crystal & space group & case & theory & remark & result & lab value \\
\hline
trigonal Ba₃OS₂ & P-3m1 & - & LDA & - & calculated energy band gap 1.93 eV & - \\
trigonal VZrS₃Te & P3m1 & - & r²SCAN+D3(BJ) & - & lowest Γ-point phonon frequency excluding acoustic modes (imaginary reported as negative) 25.16 cm^-1 & - \\
cubic BaMgAgBi & F-43m & - & WC & - & formation enthalpy -0.32 eV atom⁻¹ & - \\
rhombohedral Y₆WO₁₂ & R-3 & under uniaxial strain of +1.2% in the [0001] direction & PET-MAD-S 1.6 (machine-learned potential) & - & V/N 13.6 A^3/atom & unstrained Y6WO12 (R-3): volume = 13.48 Å³/atom (diffraction) \\
cubic W₃Rh & Pm-3n & - & r²SCAN+SOC & - & V/N 15.4 A^3/atom & - \\
hexagonal La₂Ni₃Ge & P-6m2 & - & SevenNet-l3i5 (machine-learned potential) & - & elastic stiffness constant C44 16.45 GPa; Poisson's ratio from the Hill-averaged bulk and shear moduli 0.419; longitudinal acoustic velocity (polycrystalline average) 3.952 km s⁻¹; vt (polycrystal) 1.477 km s⁻¹; θD from the mean sound velocity 183.6 K & - \\
cubic Zr₃InB & Pm-3m & - & HSE06 & - & V/N 20.0 A^3/atom & - \\
orthorhombic AuPd & Pmmn & - & PBEsol+DMFT & - & largest long-lived d-shell local moment in the paramagnetic state 0.041 μ_B; max. d-shell μ_inst 0.642 μ_B; mass enhancement m*/m 1.066 & - \\
monoclinic InAl₂P₂As & Cm & - & LDA & doubtful: it includes the strain energy of another functional's geometry & formation enthalpy -0.44 eV atom⁻¹ & - \\
TlSiS3 & P-31m & +1.5% biaxial strain in the (0001) plane, other dimensions held & r²SCAN+D4 & - & strain energy Es 4.019 meV per atom; average in-plane stress (tensile positive) 1.912 GPa & - \\
rhombohedral In₃AlP₃Sb & R3m & strained +2.25% in shear between [0001] and [11-20] & HSE06 & - & calculated energy band gap 0.16 eV & - \\
rhombohedral Ag₃NbSeTe₃ & R3m & - & WC & doubtful: it includes the strain energy of another functional's geometry & formation enthalpy -0.13 eV atom⁻¹ & - \\